Simulation summary

CaPbHfTiO6 (P-42c)
functional: SCAN
remark: doubtful
hole mass (harmonic mean over directions): 1.420 m_e

NiCo3Si8 (#139), biaxially strained by +1.5% in the (001) plane
functional: SevenNet-l3i5 (machine-learned potential)
energy relative to the unstrained cell: 2.264 meV/atom
mean in-plane stress, positive in tension: 1.931 GPa

ordered In0.125Ga0.875P (#156), biaxially strained by +1% in the (0001) plane
functional: PET-OMat-S (machine-learned potential)
energy relative to the unstrained cell: 2.333 meV/atom
mean in-plane stress, positive in tension: 1.667 GPa

ZnB4Sn (#47), at 16 gigapascals
functional: optB88-vdW
density of states within about 0.2 eV of the Fermi level: 0.186 states/eV per atom

HfNiSi (F-43m), -0.75% biaxial strain in the (001) plane
functional: GW (G₀W₀@PBE)
theoretical smallest direct gap: 1.929 eV

HfTiSe2Te2, sheet, +2% biaxial strain in its plane
functional: DFT (PBE)
energy relative to the unstrained cell: 5.758 meV/atom
mean in-plane stress, positive in tension: 1.178 N/m

BaSrZr2O6 (P4/mmm)
functional: LAK
remark: doubtful
hole mass (harmonic mean over directions): 1.250 m_e

ScGe2BiSe5 (#156)
functional: rev-vdW-DF2
remark: doubtful: the average over energy may be far from the value at the Fermi level itself, and can even change the other way
density of states within about 0.2 eV of the Fermi level: 0.222 states/eV per atom

HfNbTi2O8 (Pm), +2.4% shear strain between [100] and [010]
functional: MACE-MPA-0 (machine-learned potential)
energy relative to the unstrained cell: 0.785 meV/atom
shear stress: 1.690 GPa

Zr2Hf2CN3 (#44), biaxially strained by +2% in the (010) plane
functional: WC
density of states within about 0.2 eV of the Fermi level: 0.271 states/eV per atom

Cd6S3SeTe2 (#156), uniaxial strain ∥ [11-20]: -0.75%
functional: PET-OMAD-S (machine-learned potential)
energy relative to the unstrained cell: 0.205 meV/atom
uniaxial stress, positive in tension: -0.309 GPa

rock-salt SnAs (#225)
functional: r2SCAN meta-GGA
density of states within about 0.2 eV of the Fermi level: 0.304 states/eV per atom
mean Fermi velocity: 15.26 10⁵ m/s

NbTiCSi (#160)
functional: MS2
volume: 13 Å³ per atom

InYN2 (#156)
functional: HSE06 hybrid DFT
theoretical band gap: 1.6 eV

MgCaNH (#119)
functional: WC
volume: 13 Å³ per atom

CoFe3 (#65), uniaxial strain ∥ [001]: +1.5%
functional: MEAM (force field)
energy relative to the unstrained cell: 1.807 meV/atom
uniaxial stress, positive in tension: 3.339 GPa

Cr4Sb2O9 (Pbam)
functional: PBE+U
net magnetic moment: 0.8 μB per atom

V2Sn3O8, 2D form
functional: revPBE
electron affinity: 3.1 eV

beta-pyrochlore Os2CsO6, under biaxial strain of +3% in the (001) plane, other dimensions fixed
functional: DFT (PBEsol)
theoretical band gap: 0.0 eV
measured: unstrained Os2CsO6 (β-pyrochlore, Fd-3m): band gap = 0 eV (a metal, no gap)

α-Ti (P63/mmc)
functional: DFT (PBE)
volume: 17 Å³ per atom
measured: volume = 17.64 Å³/atom (diffraction)

Ti3Pt3GeSi2 (P-62m)
functional: r2SCAN meta-GGA
lattice constant a: 6.432 Å
lattice constant c: 3.816 Å
density: 10.42 g/cm³
mean distance to the nearest neighbour: 2.503 Å
shortest distance from Ge to its first shell of neighbours: 2.574 Å
longest distance from Ge to its first shell of neighbours: 2.685 Å

Nb4TaCN4 (#156)
functional: DFT (PBE)
formation energy: -1.0 eV per atom

Cu5AuCl6 (#156)
functional: DFT-LDA
formation energy: -0.4 eV per atom

HgZnSe2 (P3m1)
functional: Stillinger-Weber (force field)
remark: without LO-TO splitting
highest zone-center phonon frequency: 317 cm⁻¹

Al2CuB6 (#12), biaxially strained by -3.6% in the (001) plane
functional: DFT (PBEsol)
longest distance from Al to its first shell of neighbours: 2.525 Å
strain normal to the (001) plane: 4.341 %

Al2Ga4N5P (#156)
functional: DFT-LDA
theoretical band gap: 0.0 eV

TaIrV (Pnma)
functional: DFT (PBEsol)
formation energy: -0.2 eV per atom

rhombohedral WS2, biaxially strained by -4.5% in the (0001) plane
functional: PET-OMAD-S+D3(BJ) (machine-learned potential)
volume: 15 Å³ per atom
measured: unstrained WS2 (R3m): volume = 17.74 Å³/atom (diffraction)

fluorite ZrO2
functional: DFT (PBEsol)
mean electron effective mass: 0.77 electron masses

In2Al3P3As2 (R3m)
functional: DFT (PBEsol)
mean electron effective mass: 0.35 electron masses

ordered Ge0.9375Si0.0625 (#156), biaxially strained by +1.2% in the (0001) plane
functional: GFN1-xTB (tight binding)
energy relative to the unstrained cell: 3.004 meV/atom
mean in-plane stress, positive in tension: 1.612 GPa

ordered Mg1.5Zn0.5SiO4 (#166), biaxially strained by +0.8% in the (0001) plane
functional: rigid-ion Morse (force field)
energy relative to the unstrained cell: 1.394 meV/atom
mean in-plane stress, positive in tension: 2.861 GPa